Computed values

Ba8S15Sn4 (Pca2_1, No. 29) by B3LYP => calculated VBM–CBM gap 3.3 eV [experimental value: band gap 2.31 eV (orthorhombic)]
thorianite (thorium(IV) oxide), with r2SCAN cell and atomic positions by LC-ωPBE => calculated VBM–CBM gap 11.6 eV [experimental value: band gap 5.4 eV (fluorite (cubic), single crystal, spectroscopic ellipsometry)]